{"compound": "La₃Si₂C₂", "space_group": "I4/mmm", "method": "SevenNet-l3i5 (machine-learned potential)", "bulk modulus [GPa]": 70}
{"compound": "Au₂Ge", "space_group": "Fm3̄m", "method": "PET-OMat-S (machine-learned potential)", "longitudinal speed of sound in a polycrystal [km/s]": 3.169, "transverse speed of sound in a polycrystal [km/s]": 1.442, "elastic Debye temperature [K]": 177.6}
{"compound": "GaNb₄C₂P", "space_group": "P6̄m2", "method": "AM05", "remark": "doubtful: it includes the strain energy of another functional's geometry", "formation energy [eV per atom]": -0.77}
{"compound": "Ni₂FeGe", "space_group": "Fm3̄m", "method": "PBEsol", "formation energy [eV per atom]": -0.16, "measured": "Ni2FeGe (alloy, Pm-3m): formation enthalpy -103.2 kJ/mol (high-temperature direct reaction calorimetry)"}
{"compound": "NiAs-type MoN", "space_group": "P6₃/mmc", "system": "+5.4% shear strain between [11-20] and [1-100]", "method": "PBEsol+DMFT", "largest lasting moment of a d shell in the paramagnet [μB]": 0.121, "largest instantaneous moment of a d shell [μB]": 1.662, "mass enhancement of the quasiparticles": 1.130}
{"compound": "IrW₅", "space_group": "Cmmm", "method": "PBEsol", "elastic Debye temperature [K]": 309.6}
{"compound": "L12 FePd3", "space_group": "Pm-3m", "system": "-2.4% uniaxial strain along [110]", "method": "MEAM (force field)", "volume [Å³ per atom]": 14.1}
{"compound": "Na₃SbTe₄", "space_group": "C2/m", "system": "on the lattice of Ag3SbTe4", "method": "PBEsol", "density of states within about 0.2 eV of the Fermi level [states/eV per atom]": 0.808}
{"compound": "Cr₂ZrSiC₄", "space_group": "P3m1", "method": "MS2", "remark": "doubtful: it includes the strain energy of another functional's geometry", "formation energy [eV per atom]": 0.25}
{"compound": "Pt₃Co₃ReMn₂V₃", "space_group": "P1̄", "system": "-0.75% biaxial strain in the (100) plane", "method": "r2SCAN", "remark": "doubtful", "volume [Å³ per atom]": 13.3}
{"compound": "AuH₄WNTe₄", "space_group": "I4̄", "system": "on the lattice of AgH4WNTe4", "method": "HSE06+D3", "calculated band gap [eV]": 0.96}
{"compound": "SnVPt2Se8", "space_group": "P2/m", "method": "r²SCAN+rVV10", "formation energy [eV per atom]": -0.50}
{"compound": "RuNiCo", "space_group": "P3m1", "method": "SevenNet-0 (machine-learned potential)", "shear modulus (Hill average) [GPa]": 45.29, "Young's modulus (Hill average) [GPa]": 126.3, "elastic constant C11 [GPa]": 256.3, "elastic constant C12 [GPa]": 156.3, "elastic constant C13 [GPa]": 149.0, "elastic constant C33 [GPa]": 400.8}
{"compound": "SnGeIn2O5", "space_group": "P3m1", "method": "r²SCAN+rVV10", "density [g/cm³]": 6.659, "mean distance to the nearest neighbour [Å]": 2.263, "lattice constant a [Å]": 3.361, "lattice constant c [Å]": 12.77, "mean distance from the Sn site to its 6 nearest neighbours [Å]": 2.513}
{"compound": "CsPbCO₃H", "space_group": "P6̄m2", "system": "at 3 GPa", "method": "PBEsol", "hole mass (harmonic mean over directions) [m_e]": 0.130}
{"compound": "Ni₄CoY₂Si₃", "space_group": "P4̄m2", "system": "+2% uniaxial strain along [100], other dimensions held", "method": "r2SCAN", "net magnetic moment [μB per atom]": 0.24}